{"compound": "Cu2MgSnSSe3", "space_group": "Cm", "method": "r²SCAN+rVV10", "theoretical direct band gap [eV]": 0.337}
{"compound": "Zn2GeO4", "space_group": "Cmmm, no. 65", "method": "GGA-PBEsol", "remark": "without LO-TO splitting", "maximum zone-center phonon frequency (no LO-TO splitting) [cm^-1]": 713, "lab value": "Zn2GeO4 (R-3): highest zone-centre phonon = 802 cm⁻¹ (micro-Raman)"}
{"compound": "Zr2RuRh", "space_group": "Fm-3m, no. 225", "method": "r²SCAN", "mass per unit volume [g/cm^3]": 9.185, "nearest-neighbor distance averaged over all atoms [Å]": 2.831, "a-axis lattice constant [Å]": 6.538, "⟨d_NN⟩ (Zr site, 8-fold coordination) [Å]": 2.831}
{"compound": "LaTlSe2", "space_group": "R-3m", "method": "SevenNet-l3i5 (machine-learned potential)", "formation enthalpy [eV atom⁻¹]": -1.46}